Calculated properties

r2SCAN+SOC gives CsN2 (space group No. 139) a near-Fermi-level density of states (DOS, window half-width ≈ 0.2 eV) of 0.651 states/eV per atom and an avg. Fermi velocity vF of 3.796 10⁵ m/s.
rVV10 predicts that FeS (space group No. 129) has a volume per atom of 16.4 Å³/atom. When it is measured, the volume is 16.98 Å³/atom (diffraction).
sX-LDA gives LaBiO2Te (space group I4mm) a calculated smallest valence-to-conduction band gap at the same k-point of 1.674 eV.
HSE06 hybrid DFT gives CuSi2P3 (space group No. 44) a calculated smallest valence-to-conduction band gap at the same k-point of 0.320 eV.
PET-OMat-S (machine-learned potential) gives HfNb (space group No. 11) a VRH shear modulus G of 28.08 GPa, a VRH-averaged elastic modulus E of 77.99 GPa, a νH of 0.389, an aggregate compressional wave velocity VP of 3.720 km s⁻¹, a transverse acoustic velocity vT in polycrystalline form of 1.588 km s⁻¹ and a Debye temperature from elastic wave velocities of 196.1 K.
PET-MAD-S 1.6 (machine-learned potential) predicts that Hg3WN4 (space group I-42m) has a volume per atom of 16.2 Å³/atom.
r2SCAN meta-GGA predicts that Ba6Sr2MgCa3 (space group No. 44) (remark: without LO-TO splitting) has a highest phonon wavenumber at q = 0 (without LO–TO splitting) of 122 1/cm.
r2SCAN meta-GGA predicts that VF3 (space group No. 221) has a unit-cell edge length a of 3.846 Å, a ρ of 3.152 g cm⁻³, a mean nearest-neighbour distance of 1.923 Å and an average distance from V to its 6 nearest neighbors of 1.923 Å. In experiments on VF3 (hexagonal, R-3c), the density is 3.363 g/cm³.
r2SCAN+rVV10 predicts that PbPtS3Te (space group No. 156) (remark: without LO-TO splitting) has a highest phonon wavenumber at q = 0 (without LO–TO splitting) of 330 1/cm.
r2SCAN meta-GGA gives ordered HgSn0.5Ge0.5As2 (space group No. 82) a ρ of 6.874 g cm⁻³, a mean nearest-neighbour distance of 2.528 Å, a unit-cell edge length a of 6.059 Å, a c of 11.74 Å and an average distance from As to its 4 nearest neighbors of 2.599 Å.
DFT (PBEsol) predicts that Ag2CuSbSe4 (space group No. 121) (on the lattice of Ag2CuSbS4) has a near-Fermi-level density of states (DOS, window half-width ≈ 0.2 eV) of 0.224 states/eV per atom.
DFT (PBEsol) gives NaLiSeO4 (space group No. 82) an elastic modulus C33 of 35.10 GPa, an elastic modulus C44 of 11.76 GPa, a νH of 0.356, an aggregate compressional wave velocity VP of 4.127 km s⁻¹, a transverse acoustic velocity vT in polycrystalline form of 1.951 km s⁻¹ and a Debye temperature from elastic wave velocities of 265.0 K.
GAM gives VRh (space group No. 65) a lowest zone-center optical phonon frequency (negative if imaginary) of 141.3 1/cm.
r2SCAN+rVV10 gives Sc2Nb2SnGe (space group Imma) (remark: doubtful: the cell and its end members may not have kept one structure) a mixing energy relative to ScNbGe and ScNbSn in the P4/nmm structure of 24.32 meV/atom.
DFT (PBEsol) predicts that Sr4SnTe5 (space group I4/mmm) (-1.5% uniaxial strain along [001]) (remark: without LO-TO splitting) has a highest phonon wavenumber at q = 0 (without LO–TO splitting) of 151 1/cm.
HSE06 hybrid DFT gives Heusler NbCo2Al (space group Fm-3m) a calculated energy band gap of 0.00 eV.